Computed values

Compound; Symmetry; Theory; Result; expt.
magnesiochromite (magnesium chromite); -; r²SCAN+U; net magnetic moment 0.00 μB/atom; -
Heusler Rh2MnGe; Fm-3m; DFT-r2SCAN; "largest atomic moment 3.87 μB; magnetisation 1.06 T; size of the spin polarisation at Fermi level 83 %; lead of parallel spins over the best other order 20 meV per magnetic atom"; net moment = 1.16 μB/atom
Ta3As2O10F; C2; r²SCAN+rVV10; bulk modulus 63 GPa; -
full-Heusler Fe2TiSi; -; DFT-PBE; formation energy -0.69 eV/atom; -